Formula & Space group & System & Theory & Remark & Result & experiment \\
\hline
CsCl-type titanium monoaluminide & - & - & AM05 & - & energy of formation -0.28 eV per atom & TiAl (P4/mmm): formation enthalpy -0.377 eV/atom (298 K) \\
cubic AuAlCr4S8 & No. 216 & ferromagnetic (001) sheets with alternating magnetization & DFT-PBE & - & largest spin moment on one atom 2.767 μB; energy relative to the ferromagnetic start 29.59 meV per Cr atom & - \\
litharge (lead monoxide) & - & - & r2SCAN+rVV10 & without LO-TO splitting & top optical phonon 421 cm⁻¹ & - \\
rhombohedral B6N5Sb & No. 155 & - & rVV10 & - & hole mass (harmonic mean over directions) 0.334 m_e & - \\
trigonal In6NP3Sb2 & No. 156 & -0.8% strain applied along the [1-100] axis & DFT-PBE & - & energy relative to the unstrained cell 0.318 meV/atom; uniaxial stress, positive in tension -0.442 GPa & - \\
double perovskite Ba2CaIrO6 & - & +2.4% strain applied along the [001] axis & DFT-r2SCAN & not the ground state; doubtful & density of states within about 0.2 eV of the Fermi level 0.927 states/eV per atom & - \\
BaSrZr2O6 & Imm2 & at 4 GPa & HSE06@PBE & - & computed smallest direct gap 5.501 eV & - \\
B1 lead(II) selenide & - & (001) biaxial strain, ε = -1.6% & GFN1-xTB (tight binding) & - & energy relative to the unstrained cell 12.49 meV/atom; mean in-plane stress, positive in tension -5.020 GPa & - \\
trigonal NiZn5O6 & No. 156 & (0001) biaxial strain, ε = -1% & rigid-ion Morse (force field) & - & volume 11.6 Å³ per atom & - \\
monoclinic PdNiGeSi & No. 6 & (001) biaxial strain, ε = +3% & DFT-PBE & - & longest distance from Ge to its first shell of neighbours 2.939 Å; strain normal to the (001) plane -2.929 % & - \\
rhombohedral YSc2In2N5 & No. 160 & R3m atomic arrangement with 12% mixed pairs & DFT (LDA) & doubtful: it includes the strain energy of another functional's geometry & energy of formation -1.32 eV per atom & - \\
hexagonal GeC (germanium carbide) & No. 194 & at 1.5 GPa & DFT (LDA) & - & volume 14.9 Å³ per atom & - \\
Ag6AlSb & Pmm2 & -1% uniaxial strain along [010] & DFT-PBE & - & volume 18.5 Å³ per atom & - \\
cubic Ru3RhAl4 & No. 229 & - & DFT-PBE & - & energy of formation -0.77 eV per atom & - \\
pseudocubic cadmium indium selenide & - & - & PBE+D3(BJ) & - & volume 28.7 Å³ per atom & - \\
ZrTiAs2Br2 & - & 2D form & DFT-HSE06 & doubtful: this k-mesh is coarse for a metal & work function 4.88 eV & - \\
hexagonal diamond Si & P63/mmc & -0.5% uniaxial strain along [1-100] & SCC-DFTB (tight binding) & - & energy relative to the unstrained cell 0.257 meV/atom; uniaxial stress, positive in tension -0.808 GPa & - \\
trigonal Sc3Ge2Cl & No. 164 & - & PET-OMAD-S (machine-learned potential) & - & energy of formation -1.01 eV per atom & - \\
GeS (germanium(II) sulfide) & - & 2D form, in-plane uniaxial ε = +0.8%, ⊥ shortest lattice translation & HSE06@PBE & - & electron affinity 3.01 eV & - \\
NiCl2 & - & sheet & DFT-PBE & without LO-TO splitting & top optical phonon 269 cm⁻¹ & - \\
tetragonal In2PAs & No. 115 & - & PBE+rVV10L & - & lowest optical phonon at the zone centre (negative if imaginary) 55.99 cm⁻¹ & - \\
rhombohedral Co3Pb2 & No. 166 & - & MS2 & - & net moment 0.91 μB per atom & - \\
ZrPtSi & Pnma & - & DFT-PBEsol & - & lattice constant a 6.583 Å; lattice constant b 3.887 Å; lattice constant c 7.536 Å; density 10.83 g/cm³; mean distance to the nearest neighbour 2.563 Å; shortest distance from Si to its first shell of neighbours 2.470 Å & a = 6.597, b = 3.902, c = 7.539 Å (quoted from experiment, on the paper's own axes) \\
trigonal Ti3Hf3Al2C4 & No. 164 & - & DFT-PBEsol & - & computed band gap 0.00 eV & - \\
monoclinic SnPtSe4 & No. 11 & - & DFT-r2SCAN & doubtful: it includes the strain energy of another functional's geometry & energy of formation -0.44 eV per atom & - \\
monoclinic VSbO3 & No. 9 & - & PBE+U & - & volume 13.8 Å³ per atom & - \\
monoclinic NbSnS2Se2 & No. 10 & - & PBE+D3(BJ) & - & shortest distance from Sn to its first shell of neighbours 2.611 Å; longest distance from Sn to its first shell of neighbours 2.743 Å & - \\
rhombohedral In5Sb4As & No. 160 & - & PET-MAD-S 1.6 (machine-learned potential) & - & energy of formation -0.25 eV per atom & - \\
AuNiSn2 & R3 & - & PET-OMat-S (machine-learned potential) & - & volume 20.4 Å³ per atom & - \\
trigonal In2GaAs3 & No. 156 & - & DFT-PBE & - & lattice constant a 4.275 Å; lattice constant c 10.50 Å; density 5.239 g/cm³; mean distance to the nearest neighbour 2.583 Å & - \\
HfZrSe4 & P-4m2 & - & DFT (LDA) & - & volume 22.6 Å³ per atom & - \\
GaAl2As3 & I-4m2 & - & PET-MAD-S 1.6 (machine-learned potential) & without LO-TO splitting & top optical phonon 388 cm⁻¹ & - \\